DFT results

When SrSeO4 (space group P21/c) is calculated with BEEF-vdW, the calculated direct gap E_g^dir is 3.69 eV.
When BaCu2GeS4 (space group P3121) (on the r2SCAN structure) is calculated with HSE06 with spin-orbit coupling, the calculated direct gap E_g^dir is 2.38 eV. Measurements on it find a band gap of 2.47 eV (powder).
We ran HSE06 hybrid DFT on NaLuS2 (space group R-3m) (on the r2SCAN structure) and found that its calculated direct gap E_g^dir is 4.34 eV.
We ran HSEsol on orthorhombic Ba2SiO4 (space group Pnma) and found that its calculated direct gap E_g^dir is 6.45 eV.
When CsCl-type CsAu (space group Pm-3m) (on the r2SCAN structure) is calculated with HSE06 hybrid DFT, the calculated direct gap E_g^dir is 1.82 eV.
We ran G0W0@r2SCAN on tetragonal CdMoO₆Te (space group P-42₁m) (on the r2SCAN+rVV10 structure) and found that its calculated direct gap E_g^dir is 5.05 eV. In the lab, it shows a band gap of 3.59 eV (tetragonal).
We ran PBE0 on tetragonal CoCu₂S₄Sn (space group I-42m) and found that its calculated direct gap E_g^dir is 2.39 eV.
When orthorhombic S₂Si is calculated with r2SCAN0, the calculated direct gap E_g^dir is 5.42 eV.
We ran r2SCAN meta-GGA on wurtz-stannite Cu₂S₄SiZn and found that its calculated direct gap E_g^dir is 1.76 eV. Experiment gives Cu2S4SiZn (Pmn21) a smallest direct gap of 3.39 eV (wurtz-stannite, single crystal, E perpendicular to c, extrapolated to 0 K, piezoreflectance).
When spinel Cr₂MnS₄ is calculated with r2SCAN+rVV10, the calculated direct gap E_g^dir is 1.46 eV.
When monoclinic Na₂O₁₂Se₄Zn₃ (space group C2/c) (on the r2SCAN structure) is calculated with HISS, the calculated direct gap E_g^dir is 5.92 eV.
We ran HSEsol on wolframite-type O₄WZn and found that its calculated direct gap E_g^dir is 4.51 eV.
When LaCuOS (space group P4/nmm) (on the r2SCAN structure) is calculated with HSE06 with spin-orbit coupling, the calculated direct gap E_g^dir is 2.89 eV. When it is measured, the band gap is 3.1 eV (ZrCuSiAs type, direct).
When orthorhombic GeTe₄Zr (space group Cmc2₁) (on the r2SCAN+rVV10 structure) is calculated with r2SCAN0, the calculated direct gap E_g^dir is 1.61 eV.
We ran rVV10 on orthorhombic CdCs₂Ge₃S₈ (space group P2₁2₁2₁) and found that its calculated direct gap E_g^dir is 1.91 eV. As measured, it has a band gap of 3.38 eV (orthorhombic).
When SrHfO3 (space group Pnma) is calculated with r2SCAN meta-GGA, the calculated direct gap E_g^dir is 4.78 eV. Measurements on SrHfO3 (Pnma) find a band gap of 6.1 eV (film, spectroscopic ellipsometry).